DFT results

Al5GaAsP5 (space group Pmm2) was studied in GFN1-xTB (tight binding), where its incompressibility equals 70 GPa.

Within r2SCAN meta-GGA, Va_O⁰ (6-fold site) in Ba2CaWO6 (barium calcium tungstate) (space group I4/m) (30-atom cell) (remark: doubtful: a label or description may not fit the structure that was computed) is found to have an average nearest-neighbor outward relaxation at the defect site of 0.016 Å.

Within r2SCAN+rVV10, Zr substituting for Ta in Ta (space group Im-3m) (1 in 32) is found to have an electronic density of states near the Fermi level (within about 0.4 eV) of 1.249 states/eV per atom.

Va_Hf⁰ in HfO2 (hafnium dioxide) (space group Pca21) (24-atom cell) was studied in GGA-PBE, where its average nearest-neighbor outward relaxation at the defect site equals 0.254 Å and its maximum displacement of a host atom from its unrelaxed position equals 0.805 Å.

Within WC, Ge substituting for Ga in a sheet of InGaSeTe (1 in 9) (remark: doubtful) is found to have a net spin magnetisation per cell of 0.500 Bohr magnetons and a maximum local spin moment of 0.095 Bohr magnetons.

antifluorite magnesium stannide (space group Fm-3m) was studied in GGA-PBEsol, where its volume per atom equals 25.5 A^3/atom. When Mg2Sn (Fm-3m) is measured, the volume is 25.80 Å³/atom (diffraction).

The (11-20) surface of wurtzite SiGe (space group P63mc) (3.9 Å film, hydrogen-capped) was studied in GGA-PBEsol, where its calculated lowest direct bandgap equals 3.136 eV.

Within GGA-PBE, Va_Au⁰ in L10 CuAu (space group P4/mmm) (32-atom cell) is found to have an electronic density of states near the Fermi level (within about 0.4 eV) of 0.300 states/eV per atom.